First-principles data

rhombohedral LiSbS2 in R-3m
functional: PET-MAD-S 1.6 (machine-learned potential)
Voigt–Reuss–Hill shear modulus: 27.82 GPa
Young's modulus E in the Hill approximation: 69.30 GPa
elastic constant C11: 92.64 GPa
elastic constant C12: 28.40 GPa
elastic constant C13: 25.65 GPa
elastic constant C33: 68.14 GPa

hexagonal HfSeTe in P-6m2, keeping the MoSeTe lattice
functional: PBE+D3(BJ)
DOS near EF (about ±0.2 eV): 0.673 states/eV per atom

orthorhombic Ti3SiO4 in Imm2
functional: DFT-LDA
DOS near EF (about ±0.2 eV): 0.362 states/eV per atom

cubic ordered In0.5Al0.5Sb in F-43m
functional: DFT-LDA
calculated smallest valence-to-conduction band gap at the same k-point: 0.333 eV

CsCl-type ruthenium monoaluminide
functional: DFT (PBEsol)
ρ_calc: 8.066 g/cm³
nearest-neighbor distance averaged over all atoms: 2.577 Å
unit-cell parameter a: 2.976 Å
mean Ru-site bond distance (CN = 8): 2.577 Å
observed: density = 7.95 g/cm³ (B2), a = 2.992 Å (diffraction)

Sb4As3I3 in C2/m, +2% biaxial strain in the (001) plane, other dimensions held
functional: PBE+D3(BJ)
calculated electronic band gap: 0.00 eV

monoclinic MnMg2Se3 in C2/m
functional: PET-OMat-S (machine-learned potential)
volume: 20.7 Å3/atom

triclinic ordered Hf0.25Zr0.75O2 in P1, under uniaxial strain of +3% in the [001] direction
functional: MACE-MPA-0+D3(BJ) (machine-learned potential)
volume: 12.1 Å3/atom

tetragonal Nb2CN in I4/mmm
functional: r²SCAN+rVV10
DOS near EF (about ±0.4 eV): 0.424 states/eV per atom

TmFe2In in Fm-3m
functional: DFT (PBEsol)
bulk modulus: 90 GPa

rhombohedral ZrSiC2 in R3m
functional: r2SCAN meta-GGA
lowest Γ-point phonon frequency excluding acoustic modes (imaginary reported as negative): 143.6 cm^-1
ε∞ (isotropic average): 12.36
directionally averaged long-wavelength refractive index: 3.515

monoclinic ordered Ga1.5Al0.5BN3 in Cm
functional: LAK
volume: 9.6 Å3/atom

monoclinic ordered W0.25Mo0.75N in P2/m
functional: PET-OMat-S (machine-learned potential)
lowest Γ-point phonon frequency excluding acoustic modes (imaginary reported as negative): -101.4 cm^-1

GeSi5 in P3m1, at 1 GPa
functional: DFT (PBEsol)
lowest Γ-point phonon frequency excluding acoustic modes (imaginary reported as negative): 79.70 cm^-1

rocksalt indium(II) telluride, under an applied pressure of 4 GPa
functional: PBE+D3(BJ)
volume: 27.3 Å3/atom
observed: InTe (Fm-3m) at ambient pressure: volume = 29.22 Å³/atom (diffraction)

orthorhombic ZrTeSe5 in Amm2
functional: DFT (PBEsol)
ρ_calc: 4.552 g/cm³
nearest-neighbor distance averaged over all atoms: 2.591 Å
unit-cell parameter a: 4.800 Å
b lattice parameter: 5.472 Å
c: 17.05 Å
mean first-shell distance at the Se site: 2.644 Å